According to r²SCAN, PbAl2SnO6 (P4/mmm) has a volume of 10.4 Å³ per atom.

At the r²SCAN+D3(BJ) level, InSb3S3Te3 (Pm) (in the unit cell of BiSb3S3Te3) shows a mean distance to the nearest neighbour of 2.703 Å and a mean distance from the In site to its 6 nearest neighbours of 2.858 Å.

According to HSE, MnBSbO (Pmc21) has a largest spin moment on one atom of 4.127 μB.

At the HSE level, copper germanium selenide (Cu2GeSe3) (Cc) (uniaxial strain ∥ [100]: -1%) shows a calculated band gap of 0.46 eV. As measured, unstrained Cu2GeSe3 (Cc) has a band gap of 0.81 eV (300 K, optical absorption edge).

At the GGA-PBEsol level, LuZr4TiGe4 (P4/m) shows a lowest optical phonon at the zone centre (negative if imaginary) of 85.21 cm⁻¹.

According to r²SCAN+rVV10, Ge2Sb2Se5 (P3m1) has a formation energy of -0.18 eV per atom.

According to GW (G0W0@r²SCAN), C8H10ClNO (P-1) has a calculated smallest direct gap of 5.500 eV.

According to MS0, Sr8RuPtO12 (R-3) (remark: doubtful: it includes the strain energy of another functional's geometry) has a formation energy of -2.48 eV per atom.

According to HISS, In4NP2As (C2) (remark: doubtful: it includes the strain energy of another functional's geometry) has an energy relative to the Pmm2 order with 29% unlike pairs of -29.96 meV/atom.

At the SCAN+rVV10 level, CaHfNb2O8 (I-4m2) (remark: doubtful: it includes the strain energy of another functional's geometry) shows a formation energy of -3.22 eV per atom.

At the HSE level, tetragonal BaTiO3 (P4mm) (+1.8% shear strain between [100] and [001]) shows a calculated band gap of 3.56 eV. Experimentally, unstrained BaTiO3 (P4mm) has a band gap of 3.05 eV (ceramic, 298 K).

At the LDA level, Heusler TiCo2Sn (Fm-3m) (+3% biaxial strain in the (110) plane, other dimensions held) shows a density of states within about 0.2 eV of the Fermi level of 0.825 states/eV per atom, a mean Fermi velocity of 1.908 10⁵ m/s, a spin polarisation near the Fermi level of -14.06 %, a largest spin moment on one atom of 0.831 μB, an energy relative to the unstrained cell of 30.03 meV/atom and a mean in-plane stress, positive in tension of 11.66 GPa. Experiment gives unstrained TiCo2Sn (Fm-3m) an ordered moment of 1.03 μB (for Co, Moment per Co).

According to r²SCAN, SrAg2SnS3Se (P1) (uniaxial [010] strain of +1.5%, laterally clamped) (remark: doubtful: a control may not isolate what it is meant to, or may not be quite as described) has a calculated band gap of 0.53 eV.

At the HSEsol level, FePTe (P21/c) shows a calculated smallest direct gap of 1.879 eV.

According to GW (G0W0@PBE), bismuthyl fluoride (BiOF) (R-3m) has a calculated band gap of 3.70 eV. In experiments on BiOF (P4/nmm), the band gap is 3.4 eV.

At the PET-OMAD-S (machine-learned potential) level, Y5SiS4 (I4/m) shows a volume of 21.1 Å³ per atom.

According to r²SCAN, Ta2W3Ti2 (R-3m) has a volume of 16.5 Å³ per atom.

At the HSE03 level, Co2Pt2Cu3 (C2/m) shows a density of states within about 0.2 eV of the Fermi level of 0.339 states/eV per atom, a spin polarisation near the Fermi level of -29.29 % and a largest spin moment on one atom of 2.319 μB.

At the GGA-PBEsol level, Ag2CuAl6 (Immm) shows a bulk modulus of 96 GPa.

According to AM05, TaNbInC (P-3m1) has a formation energy of -0.49 eV per atom.

According to HSE, CsNa2PO4 (I-42m) has a calculated band gap of 5.70 eV.

According to r²SCAN, Zr3PbO (Cmcm) has a calculated band gap of 0.00 eV.

At the r²SCAN level, Rh4NiCu5 (P3m1) (-1% (0001) biaxial strain) shows a density of states within about 0.2 eV of the Fermi level of 0.796 states/eV per atom, a spin polarisation near the Fermi level of -17.33 %, a largest spin moment on one atom of 0.813 μB, an energy relative to the unstrained cell of 3.292 meV/atom and a mean in-plane stress, positive in tension of -4.430 GPa.

According to r²SCAN, Zn2CdHg2Se2Te3 (P1) (P1 order with 59% unlike pairs) has a hole mass (harmonic mean over directions) of 0.159 m_e.